First-principles data

rhombohedral praseodymium orthochromite (PrCrO3) in No. 167 by HSE06 -> volume per atom 11.4 Å3/atom [lab value: PrCrO3 (Pm-3m): volume 11.77 Å³/atom (diffraction)]
monoclinic copper germanium sulphide in No. 9, -1.5% biaxial strain in the (001) plane by HSE06 -> volume per atom 18.3 Å3/atom
trigonal Ta2WPtSe8 in No. 156 by optB88-vdW -> volume per atom 22.5 Å3/atom
4H-carborundum, -0.5% biaxial strain in the (10-10) plane by r²SCAN -> volume per atom 10.2 Å3/atom [lab value: unstrained SiC (24-layer polytype, R3m): volume 10.37 Å³/atom (diffraction)]
rhombohedral CdGaBiTe in No. 160 by PBEsol -> volume per atom 32.9 Å3/atom
monoclinic B2Al2NAs3 in No. 5 by PET-OMat-S (machine-learned potential) -> volume per atom 15.1 Å3/atom
orthorhombic copper metagermanate in No. 51 by rVV10 (remark: not the ground state) -> volume per atom 12.3 Å3/atom [lab value: volume 11.95 Å³/atom (diffraction)]
orthorhombic Ga2AlSb3 in No. 22 by BEEF-vdW -> volume per atom 24.7 Å3/atom